olivine LFP, uniaxially strained by +1.5% along [100], zero transverse strain by BLYP (remark: not the ground state) -> total magnetic moment per atom 0.6 Bohr magnetons per atom [measured: unstrained LiFePO4 (orthorhombic olivine, Pnma): saturation moment per atom = 0.6286 μB (single crystal, in a saturating field, 5 K, pulsed-field magnetization)]
CoAgCu₆ [P4/mmm], biaxially strained by -3% in the (001) plane, cell otherwise fixed by PBEsol -> total magnetic moment per atom 0.1 Bohr magnetons per atom
TiVO4 [P-421m], -3% biaxial strain in the (100) plane by PBEsol -> total magnetic moment per atom 0.2 Bohr magnetons per atom
ScMn₂Sb₂ [P-3m1] by PBEsol -> total magnetic moment per atom 0.0 Bohr magnetons per atom
Cs2NaFeF6 [Fm-3m] by r2SCAN (remark: doubtful: the cell isn't fully relaxed) -> total magnetic moment per atom 0.5 Bohr magnetons per atom
γ′-Fe₃NiN by revTPSS -> total magnetic moment per atom 1.6 Bohr magnetons per atom [measured: saturation moment per atom = 1.43 μB (powder)]
Cr2O3 [R-3c], +1% biaxial strain in the (10-10) plane by PBEsol -> total magnetic moment per atom 0.0 Bohr magnetons per atom
FeMo₂ [P-3m1], 42% unlike-species pairs, P-3m1 ordering by vdW-DF-cx -> total magnetic moment per atom 0.7 Bohr magnetons per atom
Bi₂RuAlO₆ [Fm-3m], external pressure of 2 GPa by LDA (remark: doubtful) -> total magnetic moment per atom 0.0 Bohr magnetons per atom
CoFe [Amm2], -1.5% uniaxial strain along [001], other dimensions held by PBE -> total magnetic moment per atom 2.2 Bohr magnetons per atom [measured: CoFe (Pm-3m): net moment = 2.42 μB/atom (at room temperature, by vibrating sample magnetometry, on an annealed powder)]
Ba₂RuTaO₆ [P4/mmm] by HSE06 -> total magnetic moment per atom 0.1 Bohr magnetons per atom
MnS2 [Pnnm], +4.5% biaxial strain in the (001) plane, other dimensions held by PBE -> total magnetic moment per atom 0.0 Bohr magnetons per atom